BaSrHf2O6 [P4/mmm], P4/mmm order with 67% unlike pairs | MACE-MPA-0 (machine-learned potential) | volume per atom 14.5 Å^3/atom
AgCo [R-3m, rhombohedral] | DFT-PBE | density of electronic states g(E) within roughly 0.2 eV on either side of the Fermi level 0.980 states/eV per atom | spin polarization around the Fermi energy -70.42 % | largest local spin magnetic moment μ_spin 1.793 μB
Ta2GeSi3 [C2, monoclinic] | SevenNet-0 (machine-learned potential) | volume per atom 15.3 Å^3/atom
rutile molybdenum dioxide [P4_2/mnm, tetragonal] | DFT-PBEsol | magnetic moment per atom 0.64 μB/atom
NiFe [Pmmn, orthorhombic], -1% biaxial strain in the (001) plane | DFT-PBEsol | magnetic moment per atom 1.55 μB/atom [experimental value: unstrained Fe0.5Ni0.5 (alloy, Fm-3m): saturation moment per atom = 1.65 μB (magnetisation)]
Ir2ZnSi2 [P-3m1, trigonal], +0.5% biaxial strain in the (0001) plane | DFT-PBE | density of electronic states g(E) within roughly 0.2 eV on either side of the Fermi level 0.317 states/eV per atom | strain-induced change in total energy 0.526 meV per atom
PbZnTe2 [P3m1, trigonal] | rVV10 | ΔEf -0.26 eV atom⁻¹
silicon carbide [P-6m2, hexagonal] | rev-vdW-DF2 | c33 31.25 GPa | c44 12.52 GPa | isotropic Poisson ratio (VRH) 0.232 [experimental value: SiC (α, P63mc): Poisson's ratio = 0.14 (ceramic, sintered)]
SbGaB2N4 [Amm2, orthorhombic] | MACE-MPA-0 (machine-learned potential) (remark: doubtful: it relaxed to a cell whose proportions differ from the given one's by over 8%) | ΔEf 0.00 eV atom⁻¹
HfZrSi2 [Cmmm] | PET-OMAD-S (machine-learned potential) | ΔEf -0.58 eV atom⁻¹
SrZrPd4Si4 [P4mm, tetragonal] | MACE-MPA-0 (machine-learned potential) | compression modulus 116 GPa
W2ZrC3 [P-3m1, trigonal] | PET-MAD-S 1.6 (machine-learned potential) | shear modulus (VRH average) 146.7 GPa | isotropic Young's modulus in the Voigt–Reuss–Hill (VRH) scheme 376.0 GPa | c11 472.7 GPa | c12 191.8 GPa | c13 203.0 GPa | c33 441.3 GPa
BaLa3Ni2O8 [Amm2, orthorhombic] | PBE+U | lattice parameter along the a axis 5.517 Å | lattice constant b 5.483 Å | length of lattice vector c 12.84 Å
Al6PAs2Sb3 [P3m1, trigonal], +1.5% biaxial strain in the (0001) plane | PET-OMat-S (machine-learned potential) | minimum optical phonon frequency ω_min at the Γ point (imaginary modes negative) 36.92 1/cm
TaWS4 [P-6m2, hexagonal], -0.5% biaxial strain in the (0001) plane | DFT (LDA) | calculated band gap 0.00 eV
TaVO5 [P21/m], -3% biaxial strain in the (010) plane | DFT (r2SCAN) | lattice parameter along the a axis 3.799 Å | lattice constant b 3.808 Å | length of lattice vector c 12.03 Å | mass density 5.953 g/cc | nearest-neighbor distance averaged over all atoms 1.805 Å | shortest Ta nearest-neighbour distance 1.880 Å